Ti$_3$V$_2$Si$_3$ (P6$_3$/mcm, No. 193), ε$_{biax}$ = -3% in the (10-10) plane; GGA-PBEsol; unit cell dimension c 4.744 Å; density 5.092 g/cm³; mean nearest-neighbour distance 2.475 Å; smallest first-neighbour distance of vanadium 2.372 Å; longest V–X distance (X = first-shell neighbor) 2.523 Å; lattice strain perpendicular to the (10-10) planes 2.018 %
La$_2$LuAl$_3$O$_9$ (Cmmm, No. 65); SevenNet-0 (machine-learned potential); cell volume per atom 10.7 Å³/atom
CdZnF$_4$, ultrathin sheet; GGA-PBEsol; conduction band minimum below the vacuum level 4.80 eV
BiScO3 (R3m); SCAN; theoretical electronic band gap 3.05 eV
SnZrSe$_4$ (P-3m1, No. 164), cell parameters taken from SnGeSe$_4$; PBE+D3(BJ); theoretical electronic band gap 0.00 eV
CuGaSe2 (P3m1); PBE+U; DOS within ~0.2 eV of E$_F$ 0.108 states/eV per atom
ScInN$_2$ (R-3m, No. 166), under uniaxial strain of -4.5% in the [0001] direction, other dimensions fixed; r²SCAN; lowest zone-center optical phonon frequency (negative if imaginary) 163.5 cm⁻¹
NiO (P4$_2$/mmc, No. 131), under uniaxial strain of +2% in the [100] direction, other dimensions fixed; HSE; theoretical electronic band gap 2.26 eV [experimental value: unstrained NiO (rocksalt (cubic), Fm-3m): band gap 4.3 eV]